Calculated properties

Mg3Pd4Hg2 (P-3m1) by DFT-r2SCAN => atomic volume 16.9 A^3/atom
Zr2Ti3Ge4 (P21/c), at 2 GPa by DFT-r2SCAN => longest Ti bond length in the first coordination shell 3.248 Å, ΔV/V -1.364 %
CSe2 (P42/mnm), P = 1 GPa by HSE06+BSE => lowest direct exciton binding energy 1.268 eV, energy of the lowest optically active exciton 1.680 eV
TaSn2Pt2Se10 (P-3m1), -0.8% [1-100] uniaxial strain by HSE06+D3(BJ) => calculated band-gap energy 0.00 eV
Hf2TiSiO8 (Cmm2), ε_biax = -3% in the (001) plane by DFT (LDA) => calculated band-gap energy 2.13 eV
ScBi2FeO6 (R-3), using the TiBi2FeO6 cell parameters by DFT-r2SCAN => magnetic moment per atom 0.50 μB/atom
4H-Si (P63/mmc) by Tersoff (force field) => isotropic shear modulus μ (Hill approximation) 51.87 GPa, Young's modulus (Voigt–Reuss–Hill average) 132.2 GPa, elastic stiffness constant C11 172.1 GPa, elastic stiffness constant C12 69.52 GPa, elastic stiffness constant C13 51.81 GPa, elastic stiffness constant C33 189.8 GPa; vs experimental value: Si (Fd-3m): shear modulus = 65.97 GPa (298 K), Young's modulus = 161 GPa (polycrystal)
Nb2Rh2TlSb (I-42d) by MS0 => atomic volume 19.4 A^3/atom
Ti5Se3S (Cm) by MACE-MPA-0 (machine-learned potential) => atomic volume 17.9 A^3/atom
Ba2AsBr (R-3m) by DFT-r2SCAN => elastic stiffness constant C33 36.16 GPa, elastic stiffness constant C44 17.27 GPa, Poisson's ratio (Voigt–Reuss–Hill average) 0.257, longitudinal acoustic velocity (polycrystalline average) 3.249 km s⁻¹, transverse acoustic velocity v_T in polycrystalline form 1.859 km s⁻¹, θ_D from the mean sound velocity 181.4 K
Ti2Au4Cd3 (P-3m1) by HSEsol => atomic volume 17.5 A^3/atom
Co2Cu3NiAl6 (Pm), +3% uniaxial strain along [001] by DFT-r2SCAN => longest Co bond length in the first coordination shell 2.525 Å, strain averaged over the two transverse directions -0.652 %
PbSnSTe (R3m) by SevenNet-l3i5 (machine-learned potential) => atomic volume 29.7 A^3/atom
CeCo3B2 (P6/mmm) by GAM => atomic volume 10.8 A^3/atom; vs experimental value: volume = 11.23 Å³/atom (diffraction)
NiCo3Al4 (P4/mmm) by PET-OMat-S (machine-learned potential) => elastic stiffness constant C44 133.6 GPa, Poisson's ratio (Voigt–Reuss–Hill average) 0.298, longitudinal acoustic velocity (polycrystalline average) 6.727 km s⁻¹, transverse acoustic velocity v_T in polycrystalline form 3.611 km s⁻¹, θ_D from the mean sound velocity 528.5 K
NbNiSi (Pnma) by RPA@r²SCAN => formation energy -0.69 eV per atom